| Formula | Symmetry | System | expt. | Method | Remark | Result |
|---|---|---|---|---|---|---|
| Ge2BiSb3Te8 | Pm | +1% biaxial strain in the (001) plane | - | PBE0@PBE | doubtful: the step to a band edge, which was taken from another method's bands, may not hold here | computed bandgap 0.99 eV |
| cubic niobium nitride | - | on the lattice of ZrN | - | r2SCAN+rVV10 | - | density of states N(E) averaged over approximately EF ± 0.2 eV 0.529 states/eV per atom; average electron speed at the Fermi level 7.686 10⁵ m/s |
| CsCl-type TiFe | - | +1.2% biaxial strain in the (001) plane | - | PET-OMat-S (machine-learned potential) | without LO-TO splitting | ω_max(Γ) 226 cm-1 |
| GeBiSbSe4 | I-4m2 | at 2 GPa | - | DFT (PBEsol) | - | average volume per atom 25.2 Å3/atom |
| KLuHf2Se6 | Amm2 | - | - | DFT (PBE) | doubtful: it includes the strain energy of another functional's geometry | E_form -1.19 eV/atom |
| K3Rb3Bi2 | P-6m2 | - | - | DFT (PBEsol) | - | E_form -0.36 eV/atom |
| Pt3Ni4 | C2/m | spins ferromagnetic | - | DFT (PBEsol) | - | density of states N(E) averaged over approximately EF ± 0.4 eV 1.483 states/eV per atom; spin polarisation in the vicinity of the Fermi level -56.02 %; largest atomic spin magnetic moment 0.812 μB |
| MgCu2 | Fd-3m | at 5 GPa | MgCu2 (C15, Fd-3m) at ambient pressure: melting point = 820 °C | DFT (PBEsol) | - | density of states N(E) averaged over approximately EF ± 0.2 eV 0.408 states/eV per atom; melting point 1281 K |
| SrTiO3 | Amm2 | - | SrTiO3 (cubic perovskite, Pm-3m): highest zone-centre phonon = 546.1 cm⁻¹ (single crystal, 300 K, FTIR reflectivity) | DFT (PBEsol) | without LO-TO splitting | ω_max(Γ) 544 cm-1 |
| Bi2WTe6 | R-3 | at 1.5 GPa | - | DFT (PBE) | - | density of states N(E) averaged over approximately EF ± 0.2 eV 0.549 states/eV per atom |
| ReWS3Se | - | two-dimensional crystal, on the lattice of NbWS3Se | - | DFT (PBEsol) | - | density of states N(E) averaged over approximately EF ± 0.2 eV 0.529 states/eV per atom |
| FeCoO2 | P4/mmm | -1.5% biaxial strain in the (001) plane | - | DFT (PBEsol) | not the ground state | average volume per atom 9.2 Å3/atom |
| PZT 50/50 | P4/mmm | - | - | DFT (PBEsol) | doubtful | conduction-band effective mass 0.75 m_0 |
| GeSi3 | P2/m | - | - | GLLB-SC | - | hole effective mass mh* harmonically averaged over directions 0.224 m_0 |
| GST124 | - | two-dimensional crystal | - | MS2 | doubtful | ionization potential (IP) 5.17 eV |
| Ba2ZnN2 | I4/mmm | -1% biaxial strain in the (100) plane | - | DFT-LDA | without LO-TO splitting | ω_max(Γ) 666 cm-1 |
| tetragonal copper cadmium germanium selenide | - | -3.6% biaxial strain in the (001) plane | - | r2SCAN meta-GGA | - | E(ε) − E(0) 14.75 meV atom⁻¹; direction-averaged in-plane stress σip (positive for tension) -2.847 GPa |
| In6TeS5 | - | two-dimensional crystal | - | DFT (PBEsol) | doubtful | CBM depth below vacuum 4.45 eV |
| Mg3ZnO4 | R-3m | - | - | PW91 | doubtful: it includes the strain energy of another functional's geometry | relative energy E_rel (reference: Cmmm structure) 2.52 meV atom⁻¹ |
| CoNi4Si10 | C2/m | - | - | MACE-MPA-0 (machine-learned potential) | - | lowest zone-center optical phonon frequency (negative if imaginary) 96.75 cm-1 |
| SnGe5N8 | I-4 | - | - | DFT (PBEsol) | - | computed bandgap 1.35 eV |
| Na4NiPdAs4 | C2/m | - | - | revPBE | doubtful: it includes the strain energy of another functional's geometry | E_form -0.39 eV/atom |
| Ge | Ia-3 | - | density = 5846 kg/m³ (δ, cubic, metastable, decompressed from high pressure), a = 6.932 Å (BC8, 298 K, metastable, recovered from high pressure, powder X-ray diffraction) | DFT-LDA | - | D_calc 5.915 g/cm³; average nearest-neighbor distance 2.436 Å; a 6.884 Å; avg. NN distance at the Ge site (4 neighbors) 2.465 Å |
| lutetium nickel borocarbide | I4/mmm | - | - | DFT (PBE) | doubtful: it includes the strain energy of another functional's geometry | E_form -0.51 eV/atom |